PBEsol predicts that PdV7Ge4 (P-3m1) (on the lattice of PdNi7Ge4) has a N(E) within ~0.4 eV of E_F of 0.904 states/eV per atom.
PBEsol predicts that Pd4Ni2Co6Fe3 (P1) has a net magnetic moment μ of 1.39 Bohr magnetons per atom.
PBEsol+D3(BJ) predicts that Cs2AuSb (Cmcm) (remark: doubtful: it relaxed to a cell whose proportions differ from the given one's by over 8%) has a bulk modulus B of 23 GPa.
GLLB-SC gives rock salt CaO ((110) plane strained biaxially by -3.6%) a calculated energy gap of 7.06 eV. When unstrained CaO (Fm-3m) is measured, the band gap is 7.0 eV.
SevenNet-0 (machine-learned potential) gives Rb2SrZn2S4 (C2/m) (remark: without LO-TO splitting) a highest optical phonon frequency at Γ of 283 cm⁻¹.
PET-MAD-S 1.6 (machine-learned potential) gives Ag2CaS2 (P-3m1) a formation energy of -1.06 eV atom⁻¹.
PBEsol gives Nb5Li2K3O15 (P4/mbm) ((110) plane strained biaxially by -1.5%) a calculated energy gap of 1.80 eV. Experiment gives unstrained Nb5Li2K3O15 (P4bm) a band gap of 3.2 eV (298 K).
MACE-MPA-0 (machine-learned potential) gives Hf8NiPd (P4/mmm) (-2% uniaxial strain along [110]) an average volume per atom of 20.1 Å3/atom.
PBEsol gives NiCo2S4 (Fd-3m) (-2% biaxial strain in the (001) plane) an average volume per atom of 13.6 Å3/atom.
PBEsol predicts that Al7CoTa2Ti2 (Imm2) ((001) plane strained biaxially by -1%) has an average volume per atom of 14.9 Å3/atom.
OFR2 predicts that ZnLaGe (P63/mmc) (lattice fixed to that of CaZnGe) has a N(E) within ~0.2 eV of E_F of 0.803 states/eV per atom.
r2SCAN predicts that CuPtWNb (Pmm2) (at a pressure of 16 GPa) has a d_max from Cu to its first coordination shell of 2.777 Å and a ΔV/V of -5.580 %.
MS-B86bl predicts that Ta5VAu2 (P-4m2) has a net magnetic moment μ of 0.26 Bohr magnetons per atom.
MACE-MPA-0 (machine-learned potential) gives CoY3Te (P21/m) ([010]–[100] shear strain: +4.5%) an energy relative to the unstrained structure of 5.137 meV/atom and a shear stress component of 1.391 GPa.
LDA gives BiLuBa2O6 (Fm-3m) (remark: doubtful: it includes the strain energy of another functional's geometry) a formation energy of -2.77 eV atom⁻¹.
r2SCAN gives Au2AsPO8 (P-4) a calculated direct gap E_g,dir of 2.305 eV.
PBEsol predicts that RhFeCaP2 (I-4m2) has an average volume per atom of 14.6 Å3/atom.
r2SCAN predicts that Pd2FeSe2 (Ibam) (-0.8% [010] uniaxial strain) has a N(E) within ~0.2 eV of E_F of 0.550 states/eV per atom, a spin polarization ratio near the Fermi energy of 4.93 % and a largest local spin magnetic moment μ_spin of 2.807 Bohr magnetons.
LDA predicts that LiPt4Sc5 (P4/mmm) ((001) plane strained biaxially by -1.6%) has a N(E) within ~0.2 eV of E_F of 0.846 states/eV per atom.
r2SCAN+rVV10 predicts that 1T-WS2 (P-3m1) has an average volume per atom of 18.1 Å3/atom. When WS2 (R3m) is measured, the volume is 17.74 Å³/atom (diffraction).
DSH+SOC gives Cs2CaZn2S4 (C2/m) (+1% uniaxial strain along [010]) a calculated direct gap E_g,dir of 4.493 eV.
PBEsol predicts that InAgSb (R3m) (remark: doubtful: it relaxed to a cell whose proportions differ from the given one's by over 8%) has a calculated energy gap of 0.00 eV.
r2SCAN gives VMoB3 (C2/m) a formation energy of -0.63 eV atom⁻¹.
LDA predicts that A15 CoV3 ((110) plane strained biaxially by +2%) has a N(E) within ~0.2 eV of E_F of 0.851 states/eV per atom.